* Hf3Ru4In in Im-3m: r²SCAN V/N 16.6 Å³/atom
* ZrTi4N6 in Cmcm: GGA-PBEsol V/N 9.9 Å³/atom
* LaAuCd in P-62m: r²SCAN V/N 25.2 Å³/atom [experiment: volume 24.74 Å³/atom (diffraction)]
* Eu3InO in Pm-3m: r2SCAN+rVV10 V/N 24.9 Å³/atom
* Ag3ScCl6 in R-3: r²SCAN V/N 23.6 Å³/atom
* scheelite strontium tungstate: r2SCANh V/N 14.6 Å³/atom
* CuAsTe in Pnma: r²SCAN V/N 24.7 Å³/atom
* BaMn2O4 in Pbcm: r²SCAN V/N 13.2 Å³/atom
* Mg8AlSn7As16 in I-4: r²SCAN V/N 27.3 Å³/atom
* Ge7AsF32 in I-43m: optB86b-vdW V/N 16.2 Å³/atom
* Zr7O11N2 in P1: r2SCAN+rVV10 V/N 11.7 Å³/atom
* LiRh3 in Imm2: r²SCAN V/N 13.2 Å³/atom
* Fe8HfSe15 in P1: r²SCAN V/N 22.7 Å³/atom
* BaGd2Se6 in Immm: r²SCAN V/N 28.5 Å³/atom
* Li2Ca3Zn2P4 in C2/m: r2SCAN+rVV10 V/N 19.6 Å³/atom
* Ti9O2N4 in P-3c1: r²SCAN V/N 11.1 Å³/atom